InRe4C14O14I3 (C2/c): calculated and measured properties

### Volume
| source | value | notes |
|---|---|---|
| expt. | 19.34 Å³/atom | diffraction |
| r2SCAN+rVV10 | 18.23 Å³/atom | calculated |